First-principles data

At the r2SCAN level, Cs₂AgCuCl₅ [P4/mmm, #123] shows a magnetic moment of 0.00 Bohr magnetons per atom.
At the PBE level, MnP-type PtGe [Pnma] shows a magnetic moment of 0.00 Bohr magnetons per atom.
According to r2SCAN+rVV10, BaAg2Te2 [P-3m1] has a magnetic moment of 0.00 Bohr magnetons per atom.
At the LDA level, LuVCo2Sb2 [R3m] shows a magnetic moment of 0.00 Bohr magnetons per atom.
According to r2SCAN, GdZrN₂ [R-3m, #166] has a magnetic moment of 1.74 Bohr magnetons per atom.
At the r2SCAN level, TiFeBe4 [P-3m1] shows a magnetic moment of 0.14 Bohr magnetons per atom.
At the r2SCAN+rVV10 level, Hg₆B₈O₁₅ [Cmcm, #63] shows a magnetic moment of 0.00 Bohr magnetons per atom.
According to HSEsol, Na₂BaAs₂ [I4/mmm, #139] has a magnetic moment of 0.00 Bohr magnetons per atom.
According to r2SCAN, LaSc(BO₃)₂ [C2, #5] has a magnetic moment of 0.00 Bohr magnetons per atom.
According to r2SCAN, inverse spinel Cd2SnO4 [Imma] has a magnetic moment of 0.00 Bohr magnetons per atom.
At the r2SCANh level, Pb₂MgTeO₆ [R3, #146] shows a magnetic moment of 0.00 Bohr magnetons per atom.
At the r2SCAN level, KSi [P-43n, #218] shows a magnetic moment of 0.00 Bohr magnetons per atom.
According to r2SCAN+rVV10, CsNbMo2S6 [P-62m] has a magnetic moment of 0.00 Bohr magnetons per atom.
According to r2SCAN+rVV10, CsRe3Te3 [P63/m] (remark: the magnetic order is undecided) has a magnetic moment of 0.28 Bohr magnetons per atom.
At the r2SCAN level, Na₂Cu₆S₅ [I-4m2, #119] shows a magnetic moment of 0.00 Bohr magnetons per atom.
According to PBE, MgNiAl₂ [Cmcm, #63] has a magnetic moment of 0.00 Bohr magnetons per atom.
According to r2SCAN, Fe₂GeN₃ [Cc, #9] has a magnetic moment of 0.00 Bohr magnetons per atom.
At the r2SCAN+rVV10 level, RbLiBeO₂ [Pbcm, #57] shows a magnetic moment of 0.00 Bohr magnetons per atom.
At the r2SCAN+rVV10 level, NiIrTaTe₂ [Pnma, #62] shows a magnetic moment of 0.00 Bohr magnetons per atom.
At the PBE level, CaLu2O4 [Cmcm] shows a magnetic moment of 0.00 Bohr magnetons per atom.
According to r2SCAN, CeReFeB₆ [Imm2, #44] has a magnetic moment of 0.00 Bohr magnetons per atom.
At the r2SCAN level, WFeCo₂H [P4/mmm, #123] shows a magnetic moment of 0.24 Bohr magnetons per atom.
According to r2SCAN+rVV10, Rb2Pd3S4 [Fmmm] has a magnetic moment of 0.00 Bohr magnetons per atom.
According to r2SCAN+rVV10, Na₂Ga₃ [I4/mmm, #139] has a magnetic moment of 0.00 Bohr magnetons per atom.
According to r2SCAN, YHfSbO₆ [P312, #149] has a magnetic moment of 0.00 Bohr magnetons per atom.
According to r2SCAN+rVV10, Cs₂Tl₄SbF₉ [P1, #1] has a magnetic moment of 0.00 Bohr magnetons per atom.
At the PBE level, GdAuSi [P6₃/mmc, #194] shows a magnetic moment of 2.36 Bohr magnetons per atom.
At the r2SCAN level, Mn₂Ag₁₅O₃ [Cm, #8] shows a magnetic moment of 0.00 Bohr magnetons per atom.
According to r2SCAN, K₇Ni₄S₂F₇ [Cmmm, #65] (remark: the magnetic order is undecided) has a magnetic moment of 0.07 Bohr magnetons per atom.
At the r2SCAN+D4 level, C₂N₂S₂ [C2/c, #15] shows a magnetic moment of 0.00 Bohr magnetons per atom.
At the PBE level, YCo₄Ga [Cmmm, #65] shows a magnetic moment of 0.00 Bohr magnetons per atom. When YCo4Ga (alloy, P6/mmm) is measured, the saturation moment per atom is 0.7167 μB (4 K, magnetisation to 9 T).
According to r2SCAN+U, La₂Mn₇O₁₀ [I-4m2, #119] (remark: the magnetic order is undecided) has a magnetic moment of 0.26 Bohr magnetons per atom.